DFT results

According to DFT-PBEsol, Cd₂As₃I (space group C2/c) ((001) biaxial strain, ε = +4.5%) has a harmonic mean of the directional hole effective masses of 0.406 m_e and an average in-plane stress (tensile positive) of 3.406 GPa. At the DFT-PBEsol level, Ti₃SrBa₂O₉ (space group Amm2) shows an a of 3.935 Å, a length of lattice vector b of 5.607 Å, a lattice parameter c of 16.84 Å, a density of 5.808 g/cm³, a mean NN distance of 2.070 Å and a min. O–1NN distance of 1.875 Å. At the DFT-PBE level, NaPF₆ (space group Fm3̄m) shows a Poisson's ratio from the Hill-averaged bulk and shear moduli of 0.307, a longitudinal sound speed in the polycrystalline material of 4.684 km/s, a polycrystalline transverse sound velocity of 2.470 km/s and a Debye temperature ΘD from the average sound velocity of 331.1 K. According to DFT-PBEsol, Ga₃InB₄O₁₂ (space group R32) has a conduction-band effective mass of 0.43 m_e. According to PET-OMat-S (machine-learned potential), InAl4GaN6 (space group P3m1) has an elastic stiffness constant C44 of 93.30 GPa. According to DFT-PBE, NiMgO₂ (space group Fd3̄m) (remark: doubtful) has a harmonic mean of the directional hole effective masses of 1.611 m_e. At the DFT-PBEsol level, GaCuO₂ (space group Cmc2₁) (P = 2.5 GPa) shows an atomic volume of 11.1 Å^3/atom. Experiment gives GaCuO2 (R-3m) at ambient pressure a volume of 11.32 Å³/atom (diffraction). At the PBE0 level, Al₃GaSb₂As₂ (space group Amm2) shows a calculated bandgap energy of 1.75 eV. At the HSE06@PBE level, ZrNF (space group F-43m) (-0.5% uniaxial strain along [001]) shows a calculated bandgap energy of 4.90 eV. At the PBE+D3(BJ) level, AsF₅ (space group I4/m) ((001) biaxial strain, ε = -1.6%) shows a strain energy of 1.680 meV atom⁻¹ and an average in-plane stress (tensile positive) of -0.396 GPa. According to DFT-PBE, ZrSe₂ (space group Fm3̄m) has an atomic volume of 24.0 Å^3/atom. At the DFT-PBE level, ordered Cd₀.₂₅Zn₀.₇₅ (space group Pmm2) (-0.8% uniaxial strain parallel to [010]) shows an atomic volume of 17.2 Å^3/atom.